Computed values

SnCSi6 (R3m, No. 160) | PET-OMAD-S (machine-learned potential) (remark: without LO-TO splitting) | top optical phonon: 580 cm⁻¹
ordered Cd0.5Hg0.5S (P-4m2, No. 115) | r2SCAN (remark: without LO-TO splitting) | top optical phonon: 279 cm⁻¹
KNaTa2S6 (P4/mmm, No. 123) | SevenNet-l3i5 (machine-learned potential) (remark: without LO-TO splitting) | top optical phonon: 416 cm⁻¹
WTiO4 (Cmmm, No. 65) | PBEsol (remark: without LO-TO splitting) | top optical phonon: 689 cm⁻¹
zinc-blende Si0.5Ge0.5, biaxially strained by -0.75% in the (001) plane | PBEsol (remark: without LO-TO splitting) | top optical phonon: 414 cm⁻¹ [experimental value: Si0.5Ge0.5 (diamond-type random alloy, Fd-3m): highest zone-centre phonon = 490 cm⁻¹ (film, 300 K, Raman scattering)]
HfZr5N6 (C2/m, No. 12) | PET-OMAD-S (machine-learned potential) (remark: without LO-TO splitting) | top optical phonon: 540 cm⁻¹
Pt2ZnAg (P4/mmm) | MACE-MPA-0 (machine-learned potential) (remark: without LO-TO splitting) | top optical phonon: 177 cm⁻¹
Hf2TiNbSi4 (Pmmm, No. 47) | MACE-MPA-0 (machine-learned potential) (remark: without LO-TO splitting) | top optical phonon: 388 cm⁻¹
α-gallium | LDA (remark: without LO-TO splitting) | top optical phonon: 246 cm⁻¹ [experimental value: highest zone-centre phonon = 246 cm⁻¹ (Raman scattering)]
Ag2As2SnS6 (P-3) | rev-vdW-DF2 (remark: doubtful: it relaxed to a cell whose proportions differ from the given one's by over 8%; without LO-TO splitting) | top optical phonon: 351 cm⁻¹
Sn2CGe (P3m1, No. 156) | MACE-MPA-0 (machine-learned potential) (remark: without LO-TO splitting) | top optical phonon: 493 cm⁻¹
molybdenum monocarbide (MoC) (F-43m, No. 216), in the TaC lattice | PET-MAD-S 1.6 (machine-learned potential) (remark: without LO-TO splitting) | top optical phonon: 441 cm⁻¹